Computed values

## Al3As2Sb in Pmn2_1, (100)-oriented surface, 12.4 Å thick
PET-OMAD-S+D3(BJ) (machine-learned potential) results
surface energy: 0.94 J/m2

## Ag3Au2La3 in P-62m, (10-10)-oriented surface, 6.4 Å thick
r2SCAN meta-GGA results
mean distance to the nearest neighbour: 3.005 Å
distance between the film's outermost nuclei: 4.660 Å
shortest distance between two atoms: 2.890 Å

## D023 Ag3Mg in I4/mmm, (100)-oriented surface, 4.1 Å thick
r2SCAN meta-GGA results
remark: doubtful
work function: 4.18 eV

## La3Pd4 in R-3, O_i^{0}, 28-atom supercell, Pd-rich conditions
r2SCAN meta-GGA results
formation energy: -3.88 eV

## GaPu3 in Pm-3m, (111)-oriented surface, 10.3 Å thick
GGA-PBEsol results
remark: not the ground state
surface energy: 1.29 J/m2

## BaPPd in I4_1md
GGA-PBEsol results
volume: 23.1 Å³/atom

## Al3GaLa in I4mm, (100)-oriented surface, 6.4 Å thick
r2SCAN meta-GGA results
density of states within about 0.2 eV of the Fermi level: 0.272 states/eV per atom

## Cu2HgSe2SnTe2 in C2, Bi_Se, site fraction 1/8
HSE06 hybrid DFT results
density of states within about 0.4 eV of the Fermi level: 0.114 states/eV per atom

## Ag2GeS4Sr in I222
GW (G0W0@HSE06) results
calculated band gap: 1.67 eV
measured: Ag2GeS4Sr (tetragonal Ag2BaGeS4 type, I-42m): band gap = 1.73 eV (powder, diffuse reflectance)

## AsBa2GaSn in P2_1/m, (100)-oriented surface, 7.5 Å thick
r2SCAN meta-GGA results
surface energy: 0.30 J/m2

## 4H-S2Sn, Cd_Sn, site fraction 1/18
BEEF-vdW results
net spin moment of the cell: 2.001 μB
largest spin moment on one atom: 0.186 μB

## Ga3InPt4Y2 in P-4m2, v_Pt^{0} (site 3 of 3), 30-atom host supercell, chemical potentials taken from the elemental phases
HSE06 hybrid DFT results
remark: doubtful: it includes the strain energy of another functional's geometry
formation energy: 2.03 eV

## Cd3Mg2STe4 in R3m, (11-20)-oriented surface, 6.7 Å thick
GGA-PBEsol results
ionization potential: 5.46 eV

## AgAl8CuRh2 in P-1, Cu_Al^{0} (site 2 of 4), supercell of 24 atoms
r2SCAN meta-GGA results
mean outward shift of the defect site's first shell of neighbours: -0.025 Å
largest shift of a host atom: 0.226 Å

## NbWAl6 in C2/m
r2SCAN meta-GGA results
volume: 15.3 Å³/atom

## GeIrTi in Pnma
HSE06 hybrid DFT results
calculated band gap: 0.00 eV
measured: band gap = 0 eV (a metal, no gap)

## Au4Mg3Y2 in P-3m1, (11-20)-oriented surface, 9.5 Å thick
PET-OMat-S (machine-learned potential) results
surface energy: 0.88 J/m2

## AlGa4InSb6 in P2, v_Sb^{0} (next to 4 Ga), supercell of 24 atoms
r2SCANh results
net spin moment of the cell: 1 μB
largest spin moment on one atom: 0.103 μB

## GePd2 in P31m, Ga_Pd (11-fold site), site fraction 1/18
GGA-PBEsol results
density of states within about 0.4 eV of the Fermi level: 0.215 states/eV per atom

## NaPoSe2 in I4_1/amd
HSE06 hybrid DFT results
remark: doubtful: it includes the strain energy of another functional's geometry
formation energy: -0.54 eV/atom

## Co2Fe3NiPt4 in Pmm2, (110)-oriented surface, 8.6 Å thick
HSE06 hybrid DFT results
remark: doubtful: it includes the strain energy of another functional's geometry
surface energy: 1.74 J/m2

## ZrTiIr2Co2Zn2 in P-4m2, neutral Zn vacancy (site 2 of 2), 32-atom cell, from the pure elements
r2SCAN meta-GGA results
formation energy: 2.67 eV

## AlCoMn2 in F-43m, Cu_Co, 12.5% Cu doping
HSE06 hybrid DFT results
calculated gap between filled and empty levels: 0.000 eV
net spin moment of the cell: 66 μB
largest spin moment on one atom: 3.832 μB

## CdP2 in Pna2_1
CAM-B3LYP results
calculated widest gap near the Fermi level: 4.920 eV
calculated gap between filled and empty levels: 4.920 eV
measured: CdP2 (phase not stated): band gap = 1.93 eV (approximate)